DFT results

| Formula | Symmetry | Case | experiment | Functional | Remark | Result |
|---|---|---|---|---|---|---|
| monoclinic AlB3N4 | No. 6 | - | - | GW (G0W0 from PBEsol) | - | theoretical smallest direct gap 4.812 eV |
| monoclinic ordered Ba0.25Sr0.75SiN2 | No. 8 | - | - | GGA-PBEsol | - | lattice constant a 11.10 Å; lattice constant b 5.528 Å; lattice constant c 7.318 Å; density 4.621 g/cm³; mean distance to the nearest neighbour 1.953 Å; β of the conventional cell 90.48 ° |
| orthorhombic NbSe4V | No. 65 | - | - | MS2 | - | net moment 0.27 μB/atom |
| tetragonal HfO4V | No. 113 | -1% biaxial strain in the (001) plane | - | GGA-PBEsol | - | lattice constant a 4.636 Å; lattice constant c 6.134 Å; density 7.390 g/cm³; mean distance to the nearest neighbour 1.938 Å; shortest distance from Hf to its first shell of neighbours 2.035 Å; longest distance from Hf to its first shell of neighbours 2.108 Å |
| Ca2ZnN2 | I4/mmm | +1.6% biaxial strain in the (001) plane | - | GLLB-SC | doubtful | mean electron mass 0.45 m_e |
| tetragonal CuNaSe | No. 129 | - | - | WC | without LO-TO splitting | top optical phonon 199 cm-1 |
| hexagonal FeSi (iron monosilicide) | No. 191 | - | FeSi (phase not stated): saturation moment per atom = 0.1 μB (5 K, disordered alloy, per Fe atom, magnetisation measurements) | GGA-PBEsol | - | net moment 0.57 μB/atom |
| monoclinic C3Si2Sn | No. 8 | +1.5% biaxial strain in the (001) plane, other dimensions held | - | GGA-PBE | - | mean distance to the nearest neighbour 1.949 Å; shortest distance from Sn to its first shell of neighbours 2.112 Å; longest distance from Sn to its first shell of neighbours 2.181 Å |
| InGaN2 | Pmc21 | - | In0.5Ga0.5N (alloy, wurtzite, P63mc): band gap = 1.75 eV (film, 295 K, optical absorption) | HSE06@PBE | - | theoretical band gap 1.41 eV |
| monoclinic HfNa2O4Sn | No. 8 | - | - | revTPSS | - | theoretical smallest direct gap 0.740 eV |
| monoclinic Pb6SeTe5 | No. 12 | +2.4% biaxial strain in the (100) plane, other dimensions held | - | GGA-PBE | - | mean electron mass 0.14 m_e |
| trigonal ordered Sn0.5Si0.5As | No. 156 | - | - | RPBE | - | theoretical band gap 0.00 eV |
| rhombohedral C3Ge2 | No. 166 | at 1.5 GPa | - | rVV10 | - | density of states within about 0.2 eV of the Fermi level 0.166 states/eV per atom |
| beta-PtTi | - | - | - | r²SCAN | without LO-TO splitting | top optical phonon 143 cm-1 |
| rhombohedral InP2Tl | No. 160 | -2% biaxial strain in the (11-20) plane | - | GGA-PBE | without LO-TO splitting | top optical phonon 313 cm-1 |
| L12 Au3Ni | Pm-3m | at 4 GPa | - | r²SCAN | - | mean Fermi velocity 5.153 10⁵ m/s |
| TaNbSi4 | P2 | +3.38% shear strain between [001] and [100] | - | r²SCAN | - | mean distance to the nearest neighbour 2.560 Å; shortest distance from Si to its first shell of neighbours 2.529 Å; longest distance from Si to its first shell of neighbours 3.410 Å |
| antiperovskite Ca3NSb | - | +2% uniaxial strain along [110], other dimensions held | - | GGA-PBE | - | energy relative to the unstrained cell 3.487 meV/atom; uniaxial stress, positive in tension 2.346 GPa |
| SeTeZr | - | 2D slab, -3% biaxial strain in its plane | - | GGA-PBE | - | density of states within about 0.2 eV of the Fermi level 0.318 states/eV per atom; energy relative to the unstrained cell 15.75 meV/atom; mean in-plane stress, positive in tension -1.724 N/m |
| NaCl-type lithium bromide | - | - | volume = 20.81 Å³/atom (diffraction) | GGA-PBEsol | - | volume 19.8 Å³/atom |
| trigonal SSe2V2 | No. 164 | at 1 GPa | - | PBE+D3(BJ) | - | lattice constant a 3.548 Å; lattice constant c 9.750 Å; density 4.559 g/cm³; mean distance to the nearest neighbour 2.268 Å; shortest distance from V to its first shell of neighbours 2.163 Å; longest distance from V to its first shell of neighbours 2.427 Å |
| monoclinic CoNi2PdSi8 | No. 8 | - | - | GGA-PBEsol | - | volume 13.5 Å³/atom |
| trigonal Co7Fe2Ni | No. 156 | - | - | SevenNet-l3i5 (machine-learned potential) | - | lowest optical phonon at the zone centre (negative if imaginary) 53.26 cm⁻¹ |
| hexagonal AlAs6B5 | No. 189 | - | - | GFN1-xTB (tight binding) | - | lowest optical phonon at the zone centre (negative if imaginary) -290.9 cm⁻¹ |